Simulation summary

V$_{4}$Ta [R-3m, rhombohedral] | PET-MAD-S 1.6 (machine-learned potential) | elastic constant C44 43.78 GPa | Poisson's ratio (Hill average) 0.394 | longitudinal speed of sound in a polycrystal 4.712 km/s | transverse speed of sound in a polycrystal 1.971 km/s | elastic Debye temperature 271.9 K
LaYGaIn [F-43m, cubic] | PBEsol | elastic constant C44 48.87 GPa | Drude plasma energy (mean over directions) 3.716 eV | resistivity times mean free path, ρλ (mean over directions) 21.96 10⁻¹⁶ Ω m² | Poisson's ratio (Hill average) 0.292 | longitudinal speed of sound in a polycrystal 3.903 km/s | transverse speed of sound in a polycrystal 2.116 km/s
WNi$_{6}$In [P4/mmm, tetragonal] | PET-OMat-S (machine-learned potential) | elastic constant C44 93.90 GPa | Poisson's ratio (Hill average) 0.318 | longitudinal speed of sound in a polycrystal 5.155 km/s | transverse speed of sound in a polycrystal 2.661 km/s | elastic Debye temperature 382.8 K
RbRhO$_{2}$ [R-3m, rhombohedral] | SevenNet-0 (machine-learned potential) | elastic constant C44 27.79 GPa | Poisson's ratio (Hill average) 0.319 | longitudinal speed of sound in a polycrystal 4.829 km/s | transverse speed of sound in a polycrystal 2.490 km/s | elastic Debye temperature 341.5 K
Sc4AuCu3 [P4/mmm] | PET-MAD-S 1.6 (machine-learned potential) | elastic constant C44 46.97 GPa | Poisson's ratio (Hill average) 0.298 | longitudinal speed of sound in a polycrystal 4.592 km/s | transverse speed of sound in a polycrystal 2.464 km/s | elastic Debye temperature 314.2 K
MgPd3Co2 [P-3m1] | HSE06 (remark: doubtful: the cell is unstable against strain in DFT) | elastic constant C44 49.53 GPa | Poisson's ratio (Hill average) 0.307 | longitudinal speed of sound in a polycrystal 4.915 km/s | transverse speed of sound in a polycrystal 2.592 km/s | elastic Debye temperature 354.3 K
PdSn$_{2}$ [Fm-3m, cubic] | PBEsol | elastic constant C44 20.96 GPa | Poisson's ratio (Hill average) 0.388 | longitudinal speed of sound in a polycrystal 3.800 km/s | transverse speed of sound in a polycrystal 1.628 km/s | elastic Debye temperature 194.7 K [expt.: PdSn2 (tetragonal, I41/acd): Debye temperature = 172.2 K (calorimetric, low-temperature heat capacity)]
TaPt$_{2}$Ni [I-4m2, tetragonal] | EAM (force field) | elastic constant C44 94.66 GPa | Poisson's ratio (Hill average) 0.408 | longitudinal speed of sound in a polycrystal 3.980 km/s | transverse speed of sound in a polycrystal 1.569 km/s | elastic Debye temperature 217.2 K